Task: estimate the GGA-PBE result for the (100) surface of Cr3GeN (P-421m) (5.3 Å film) (remark: doubtful: the average over energy may be far from the value at the Fermi level itself, and can even change the other way).
Answer: average DOS within approximately ±0.2 eV of the Fermi level 1.060 states/eV per atom

Task: estimate the GGA-PBEsol result for the (100) facet of CoAgIr (No. 44) (4.0 Å film).
Answer: specific surface energy 2.4 J/m^2

Experimentally, GaAs (F-43m) has a surface energy of 0.76 J/m² ((110) face, fracture surface energy).
Task: estimate the MACE-MPA-0 (machine-learned potential) result for the (11-20) facet of wurtzite GaAs (8.1 Å film).
Answer: specific surface energy 0.5 J/m^2

Q: What does HSE06 hybrid DFT give for a substitutional N impurity at the O site (NO) (site 3 of 3) in α-CdSO4 (1 in 16) (remark: doubtful)?
A: The calculated largest energy gap near the Fermi level is 2.612 eV.

Experiment gives Ga2O3 (C2/m) a smallest direct gap of 4.9 eV (β, ARPES).
Q: What does HSE06@PBE give for beta-Ga2O3 (C2/m)?
A: The calculated minimum direct band gap is 3.686 eV.

Q: What does PET-OMat-S+D3(BJ) (machine-learned potential) give for a neutral P-site vacancy (VP) in In2PAs (No. 156) (36-atom cell, from the pure elements)?
A: The formation enthalpy is 2.2 eV.

Q: What does RPBE give for Sc2AlGaN4 (No. 8) (remark: doubtful: it includes the strain energy of another functional's geometry)?
A: The alloy formation enthalpy from the C2/m parent compounds ScAlN2 and ScGaN2 is 3.009 meV/atom.

Task: estimate the GGA-PBEsol result for K2SiO3 (Cmcm).
Answer: average electron effective mass 0.43 m_0

Task: estimate the EAM (force field) result for the (110) facet of Ta3Ti (No. 225) (4.7 Å film).
Answer: specific surface energy 1.8 J/m^2

Q: What does GGA-PBE give for a substitutional O impurity at the N site (ON) (site 6 of 8) in GeSi2N4 (No. 6) (1 in 16)?
A: The lattice parameter along the a axis is 7.806 Å, the length of lattice vector b is 3.011 Å, the cell parameter along the c axis is 7.839 Å, the average nearest-neighbor distance at the 3-coordinate dopant site is 1.841 Å and the per-atom volume change ΔV/V0 is 1.534 %.

Task: estimate the GGA-PBEsol result for a neutral Si-site vacancy (VSi) in rutile-type SiO2 (24-atom cell).
Answer: avg. 1NN radial relaxation around the defect (+ outward, − inward) 0.110 Å and maximum host-atom displacement 0.139 Å

Q: What does GGA-PBEsol give for the (010) facet of Sc3AlN4 (No. 12) (6.2 Å film) (remark: doubtful: the cells may differ in a second way, such as a distortion that only some of them made, so their differences needn't come from the stated change)?
A: The specific surface energy is 2.6 J/m^2.

Task: estimate the r²SCAN+rVV10 result for the (111) facet of alpha-Sn (7.6 Å film, hydrogen-capped).
Answer: valence band maximum below the vacuum level 4.8 eV

Q: What does GGA-PBEsol give for the (100) facet of Hf4N3 (No. 139) (9.1 Å film)?
A: The vacuum work function is 2.5 eV.

Q: What does LDA+U give for Cd substituting for Ga in ScGaAl2N4 (Pm) (1 in 4)?
A: The total spin magnetic moment of the cell is 0.998 μ_B and the highest spin magnetic moment among all atomic sites is 0.111 μ_B.

Q: What does HSE06 hybrid DFT give for the (11-20) facet of Si2GeSn (No. 160) (6.2 Å film, hydrogen-capped)?
A: The calculated electronic band gap is 2.1 eV.

When TaTe2 (phase not stated) is measured, the density is 9.4 g/cm³ (monoclinic).
Task: estimate the PBE+D3(BJ) result for TaTe2 (P63mc).
Answer: lattice parameter along the a axis 3.639 Å, cell parameter along the c axis 26.52 Å, ρ_calc 9.526 g/cm3, average nearest-neighbour interatomic distance 2.785 Å and average spacing between adjacent layers 6.631 Å

Q: What does r²SCAN+rVV10 give for the (100) facet of PtNiGe2 (No. 31) (5.4 Å film) (remark: doubtful: it includes the strain energy of another functional's geometry)?
A: The specific surface energy is 1.6 J/m^2.

Q: What does MEAM (force field) give for the (001) surface of rock-salt TiN (Fm-3m) (12.7 Å film)?
A: The specific surface energy is 1.8 J/m^2.

Q: What does r2SCAN meta-GGA give for Mg substituting for Na in NaH (Fm-3m) (1 in 16)?
A: The lattice parameter along the a axis is 4.786 Å, the average nearest-neighbor distance at the 6-coordinate dopant site is 2.091 Å and the per-atom volume change ΔV/V0 is 0.012 %.

Q: What does vdW-DF-cx give for the (010) surface of Na2CoGaO4 (C2/m) (7.3 Å film) (remark: doubtful: it includes the strain energy of another functional's geometry)?
A: The specific surface energy is 1.8 J/m^2.

Q: What does SevenNet-0+D3(BJ) (machine-learned potential) give for Sr2CaGa3Ge3H3 (No. 146)?
A: The E_form is -0.5 eV atom⁻¹.

Task: estimate the r2SCAN meta-GGA result for the (10-10) facet of TiCrP (No. 189) (5.5 Å film) (remark: doubtful).
Answer: calculated electronic band gap 0.0 eV

Q: What does r2SCAN meta-GGA give for the (110) facet of ZrTiSi4 (No. 22) (6.4 Å film)?
A: The calculated electronic band gap is 0.0 eV.

As measured, CdS (F-43m) has a band gap of 2.42 eV (sphalerite, 298 K).
Q: What does HSE06@PBE give for zinc-blende CdS (F-43m)?
A: The calculated electronic band gap is 2.0 eV.

Task: estimate the GGA-PBE result for a sheet of Bi2Sb2SeSTe4 (remark: doubtful).
Answer: valence band maximum below the vacuum level 5.8 eV

When NaF (Fm-3m) is measured, the volume is 12.44 Å³/atom (303 K, diffraction).
Task: estimate the SevenNet-l3i5 (machine-learned potential) result for rocksalt NaF.
Answer: V/N 13 A^3/atom

Q: What does DFT-LDA give for the (11-20) facet of SnSi3C4 (No. 156) (6.4 Å film)?
A: The valence band maximum below the vacuum level is 5.4 eV.

Task: estimate the HSE06@PBE result for the (11-20) surface of BaGeF6 (R-3m) (3.7 Å film).
Answer: calculated electronic band gap 8.2 eV

Q: What does GGA-PBEsol give for the (11-20) facet of CoPtCu (No. 156) (4.0 Å film)?
A: The average nearest-neighbour interatomic distance is 2.416 Å, the film thickness (nucleus to nucleus) is 2.706 Å and the shortest interatomic distance d_min is 2.162 Å.

Q: What does vdW-DF-cx give for a neutral Ge vacancy (site 8 of 8) in SnSi3Ge4 (Cm) (48-atom cell, from the pure elements) (remark: doubtful: it includes the strain energy of another functional's geometry)?
A: The formation enthalpy is 0.0 eV.

Q: What does PBE+D3 give for a sheet of Bi3SbTe6 (remark: doubtful)?
A: The valence band maximum below the vacuum level is 5.3 eV.